Computed values

DFT (PBE) gives rock-salt LaS [Fm-3m] an elastic constant C44 of 23.98 GPa, a Poisson's ratio (Hill average) of 0.283, a longitudinal speed of sound in a polycrystal of 4.914 km/s, a transverse speed of sound in a polycrystal of 2.705 km/s and an elastic Debye temperature of 305.0 K. As measured, LaS (Fm-3m) has a Debye temperature of 276 K (NaCl type, calorimetric, from specific heat at helium temperatures).
DFT (r2SCAN) gives K2PtC2 [P-3m1] a volume of 23.7 Å³ per atom.
DFT (PBEsol) gives Mg4SeTe3 [P-4m2] a static dielectric constant of 7.9.
DFT (PBEsol) gives AgCo2Cu2 [C2/m] (-2% uniaxial strain along [001]) a longest distance from Co to its first shell of neighbours of 2.794 Å and a mean transverse strain of 0.867 %.
rev-vdW-DF2 gives Pd2SSe3 [P21] a lattice constant a of 5.779 Å, a lattice constant b of 5.875 Å, a lattice constant c of 7.373 Å, a density of 6.393 g/cm³, a mean distance to the nearest neighbour of 2.357 Å and a β of the conventional cell of 90.42 °.
DFT (PBEsol) predicts that Ge5Si4Zr [I-4m2] has a formation energy of 0.15 eV per atom.
DFT (PBE) gives rock-salt TiN [Fm-3m] (-1.5% uniaxial strain along [001]) a volume of 9.5 Å³ per atom. In experiments on unstrained TiN (Fm-3m), the volume is 9.49 Å³/atom (diffraction).
DFT (LDA) predicts that BiBrCa2 [P-6m2] has a volume of 30.6 Å³ per atom.
DFT (LDA) gives GeBi2Sb2Se7 [P3m1] (-0.5% biaxial strain in the (0001) plane) an energy relative to the unstrained cell of 0.424 meV/atom and a mean in-plane stress, positive in tension of -0.526 GPa.
GFN1-xTB (tight binding) gives alpha-GaN (+2% biaxial strain in the (0001) plane) a volume of 13.4 Å³ per atom. In the lab, unstrained GaN (P63mc) shows a volume of 11.52 Å³/atom (diffraction).
SCAN predicts that CdLi6O4 [P42/nmc] has a hole mass (harmonic mean over directions) of 1.868 m_e.
DFT (PBE) predicts that Al2In4N3P3 [Cm] has a formation energy of -0.17 eV per atom.